HSE06@PBE run on InGa3AlSbAs4 (Cm) finished: calculated smallest valence-to-conduction band gap at the same k-point = 0.788 eV
PBEsol0 run on lutetium scandium aluminum oxide (LuScAl2O6) (P2_1/c, no. 14) finished: calculated smallest valence-to-conduction band gap at the same k-point = 5.303 eV
LDA run on hafnium(IV) silicate (P-3m1, no. 164) finished: calculated smallest valence-to-conduction band gap at the same k-point = 3.794 eV
r²SCAN+rVV10 run on Bi8Te9 (R-3m), -2% biaxial strain in the (0001) plane (remark: doubtful: the gap is so narrow that the bands may be crossed or inverted) finished: calculated smallest valence-to-conduction band gap at the same k-point = 0.089 eV
PBEsol run on Bi2Na2Te3Se (Imm2, no. 44) finished: calculated smallest valence-to-conduction band gap at the same k-point = 0.426 eV
BLYP run on Sn2Hf4SiGeO16 (P-4m2, no. 115), under uniaxial strain of -1.6% in the [110] direction finished: calculated smallest valence-to-conduction band gap at the same k-point = 3.456 eV
HSE06@PBE run on lead indium oxide (PbIn2O4) (Ama2, no. 40) finished: calculated smallest valence-to-conduction band gap at the same k-point = 3.578 eV
HSE06 run on yttrium orthotantalate (P-4m2, no. 115) finished: calculated smallest valence-to-conduction band gap at the same k-point = 4.288 eV; vs measured: YTaO4 (C2/c): band gap = 5.0 eV (transmittance)
PBE run on lithium nickel hydride (Li2NiH4) (I4/mmm, no. 139), fixed Li2PdH4 cell finished: calculated smallest valence-to-conduction band gap at the same k-point = 0.743 eV
HSE06 run on body-centered tetragonal zinc monoxide finished: calculated smallest valence-to-conduction band gap at the same k-point = 2.531 eV; vs measured: ZnO (P63mc): band gap = 3.4 eV (0 K)
PBEsol run on trisodium antimonide (Fm-3m, no. 225), fixed Na3As cell finished: calculated smallest valence-to-conduction band gap at the same k-point = 1.099 eV; vs measured: Na3Sb (hexagonal, P63/mmc): band gap = 1.1 eV (n-type photocathode)
PBE0@PBE run on magnesium cadmium zinc sulfide (MgCdZn2S4) (P3m1, no. 156), under uniaxial strain of -2% in the [0001] direction finished: calculated smallest valence-to-conduction band gap at the same k-point = 3.381 eV
LAK run on rutile-type silicon(IV) oxide finished: calculated smallest valence-to-conduction band gap at the same k-point = 6.389 eV; vs measured: optical gap = 8.75 eV (single crystal, 290 K, optical absorption threshold)
r²SCAN+D3(BJ) run on In4TeSe2S (P3m1, no. 156) finished: calculated smallest valence-to-conduction band gap at the same k-point = 0.762 eV
GW (G₀W₀@LDA) run on trigonal tellurium finished: calculated smallest valence-to-conduction band gap at the same k-point = 0.445 eV; vs measured: band gap = 0.32 eV (300 K, direct)
PW91 run on indium gallium nitride (InGa2N3) (P3m1, no. 156) finished: calculated smallest valence-to-conduction band gap at the same k-point = 0.529 eV
HSEsol run on magnesium monosulfide (P6_3mc, no. 186), under 12 GPa finished: calculated smallest valence-to-conduction band gap at the same k-point = 5.147 eV
HSE06@PBE run on ordered Sn0.25Si0.75C (P3m1, no. 156), under biaxial strain of +2.25% in the (0001) plane, other dimensions fixed finished: calculated smallest valence-to-conduction band gap at the same k-point = 3.639 eV
HSE03 run on barium scandium tantalum oxide (Ba2ScTaO6) (P4/mmm, no. 123) finished: calculated smallest valence-to-conduction band gap at the same k-point = 2.305 eV; vs measured: Ba2ScTaO6 (Fm-3m): band gap = 4.66 eV (powder, diffuse reflectance)
LDA run on SnSi3 (P3) finished: calculated smallest valence-to-conduction band gap at the same k-point = 0.354 eV
PBEsol run on tetragonal SrZrO3 (I4/mcm), +0.8% uniaxial strain along [001] finished: calculated smallest valence-to-conduction band gap at the same k-point = 3.644 eV
HSE06@PBE run on potassium niobium selenide (KNbSe3) (R3m, no. 160) finished: calculated smallest valence-to-conduction band gap at the same k-point = 1.657 eV
PBE+D3(BJ) run on CdSn5O6 (Cm), +0.75% uniaxial strain along [100] finished: calculated smallest valence-to-conduction band gap at the same k-point = 1.287 eV
mBJ run on MgCdSn2O6 (R3) finished: calculated smallest valence-to-conduction band gap at the same k-point = 3.503 eV
LDA run on magnesium cadmium zinc oxide (MgCdZnO3) (P3m1, no. 156), -1% isotropic strain within the (0001) plane finished: calculated smallest valence-to-conduction band gap at the same k-point = 1.083 eV
LDA run on germanous oxide (Cmc2_1, no. 36) finished: calculated smallest valence-to-conduction band gap at the same k-point = 2.163 eV
LDA run on Hg6Si2O7 (C2/m), +0.8% uniaxial strain along [100] finished: calculated smallest valence-to-conduction band gap at the same k-point = 1.382 eV
HSE06@PBE run on indium gallium aluminum oxide (InGaAl2O6) (Cm, no. 8), under uniaxial strain of +0.5% in the [001] direction finished: calculated smallest valence-to-conduction band gap at the same k-point = 4.503 eV
HSEsol run on boron nitride, sheet, uniaxial strain εxx = +2.4%, x ∥ shortest lattice vector finished: calculated smallest valence-to-conduction band gap at the same k-point = 5.987 eV
GW (G₀W₀@PBE) run on Mo2SSe3 (P-6m2) finished: calculated smallest valence-to-conduction band gap at the same k-point = 1.280 eV
PBEsol+D3 run on InGaPAs (Pm), +1.5% biaxial strain in the (100) plane finished: calculated smallest valence-to-conduction band gap at the same k-point = 0.162 eV
r²SCAN0 run on PbGeSiO6 (P2, no. 3) finished: calculated smallest valence-to-conduction band gap at the same k-point = 4.089 eV